Computed values

With r2SCAN+rVV10, we obtain for Al2Se2Te (I4_1md, No. 109) a calculated least direct gap of 3.03 eV and a calculated band gap with spin-orbit coupling of 2.77 eV. With r²SCAN, we obtain for H3O9P3Sc2 (P6_3/m, No. 176) a calculated least direct gap of 5.35 eV. With r²SCAN, we obtain for IrPS (P2_13, No. 198) a calculated least direct gap of 2.61 eV and a calculated band gap with spin-orbit coupling of 2.04 eV. Calculations on InGaCl4 (Pnma) with r2SCAN+rVV10 yield a calculated least direct gap of 3.81 eV. With r²SCAN, we obtain for KOTl (C2/m, No. 12) a calculated least direct gap of 2.09 eV and a calculated band gap with spin-orbit coupling of 1.48 eV. With r²SCAN, we obtain for LaScO3 (R-3c) a calculated least direct gap of 4.62 eV. In experiments on LaScO3 (Pnma), the band gap is 6.0 eV (onset of optical conductivity). Calculations on Ba4MnRuO8 (Cmmm) with r2SCAN+U yield a calculated least direct gap of 0.95 eV. With r²SCAN, we obtain for Na3As (trisodium arsenide) (P6_3/mmc, No. 194) a calculated least direct gap of 0.68 eV. Calculations on Ca[B(OH)4]2 (calcium tetrahydroxyborate) (P-1, No. 2) with r2SCAN+rVV10 yield a calculated least direct gap of 5.97 eV. Calculations on RbCdCl3 (rubidium cadmium trichloride) (Pnma, No. 62) with r2SCAN+rVV10 yield a calculated least direct gap of 4.40 eV. Calculations on Ge2O7Sr3 (I4/mmm, No. 139) with r²SCAN yield a calculated least direct gap of 2.91 eV. Calculations on Cu2InGaSe4 (I-42m) with r²SCAN yield a calculated least direct gap of 0.11 eV.